| compound | symmetry | case | functional | result | measured |
|---|---|---|---|---|---|
| FeMn5Si2 | P-4m2 | - | r²SCAN | largest local moment 3.31 μ_B; magnetization 0.18 T; Fermi-level spin polarization magnitude 41 %; energy change from FM to the most stable non-FM ordering -160 meV per magnetic atom | - |
| wadeite (K2O9Si3Zr) | - | - | r²SCAN | calculated smallest direct gap 5.79 eV | - |
| LiCaVO4 | Cmcm | - | r²SCAN | mean atomic volume 12.7 Å^3/atom | - |
| AcTeBr | Pnma | gap: HSE06, wavelength: 589, thickness: 500 | r2SCAN+D4 with independent particles and HSE06's gap | ε∞ (IPA) 6.50 | - |
| ClNU | P4/nmm | - | r²SCAN | largest local moment 1.69 μ_B; magnetization 0.00 T; energy change from FM to the most stable non-FM ordering -89 meV per magnetic atom | - |
| Fe2NaPd3 | P6/mmm | - | r²SCAN | mean atomic volume 17.2 Å^3/atom | - |
| Ba2ClF3 | P4/nmm | - | PBEsol, quasi-harmonic to first order | PBEsol coefficient of linear thermal expansion (CLTE) at 300 K, averaged over the three axes 21.2 ×10⁻⁶ K⁻¹; Grüneisen γ (PBEsol, 300 K) 1.79; PBEsol linear CTE along a at 300 K 22.0 ×10⁻⁶ K⁻¹; b-axis coefficient of thermal expansion αb at 300 K calculated with PBEsol 22.0 ×10⁻⁶ K⁻¹; c-axis coefficient of thermal expansion αc at 300 K calculated with PBEsol 19.8 ×10⁻⁶ K⁻¹ | - |
| Li5N2 | I41/amd | - | r²SCAN | mean atomic volume 11.1 Å^3/atom | - |
| Cr3FeH4O8 | Cm | - | r²SCAN | formation energy per atom -1.81 eV atom⁻¹ | - |
| matlockite-type BiClO | - | temperature: 300 | Boltzmann equation in PET-MAD, on a structure that the potential relaxed and DFT didn't | average κL at 300 K (MLIP, BTE) 2.85 W/(m·K); lattice thermal conductivity (LTC) along the highest-LTC direction, MLFF-based BTE, 300 K 3.91 W/(m·K); Boltzmann-transport lattice thermal conductivity κl along the poorest-conducting direction at 300 K from a machine-learned force field 0.72 W/(m·K); κL,max/κL,min at 300 K (MLIP, BTE) 5.42; mean phonon thermal conductivity κph at 300 K for isotopically pure material (Boltzmann transport, machine-learned force field) 2.87 W/(m·K); mean relative phonon linewidth at 300 K (BTE, machine-learning potential) 4.4 % | thermal conductivity = 1.2 W/(m K) (polycrystal, in the basal plane, 295 K) |
| Na11Mn8(PO4)P8 | C2 | - | r²SCAN | net magnetization 0.00 μ_B/atom | - |
| MoSi4V | P4/mmm | - | r²SCAN | G 175 GPa; modulus of elasticity 409 GPa | - |